Simulation summary

Crystal, Symmetry, Method, Volume [Å³ per atom], measured
Na2PuSn3Se6, "C2/m, #12", r2SCAN+rVV10, 26.4, -
potassium trimolybdate, "C2/c, #15", r2SCAN meta-GGA, 16.3, volume 16.02 Å³/atom (diffraction)
CrPt8Cu2, C2/m, r2SCAN meta-GGA, 14.5, -
Cu12Mo3O16(SO4)5, Pm, r2SCAN+U, 12.0, -
Mn2CoPt, P4/mmm, r2SCAN meta-GGA, 13.3, -
HfPd5Cu2, "I4/mmm, #139", r2SCAN meta-GGA, 14.5, -
CaLa2Cu, P4/mmm, r2SCAN meta-GGA, 33.1, -
Rb3LaHo2Se6, "C2/m, #12", r2SCAN+rVV10, 31.0, -
YMg2Sn2, P4/mmm, r2SCAN meta-GGA, 25.2, -
Hf4Ir3Cu, "I4/mmm, #139", r2SCAN meta-GGA, 17.4, -
Li4BeI6, "Cc, #9", r2SCAN+rVV10, 31.7, -
TiWCr2, "Fm-3m, #225", r2SCAN meta-GGA, 13.9, -
Cs2KCrF6, "Fm-3m, #225", r2SCAN+U, 18.2, volume 18.25 Å³/atom (diffraction)
LiBaUSe3, "P21/m, #11", r2SCAN+rVV10, 28.6, -
Rb2PaUTe4, "P2/m, #10", r2SCAN+rVV10, 37.7, -
Rb2SnTe3, "P-1, #2", r2SCAN+rVV10, 42.5, -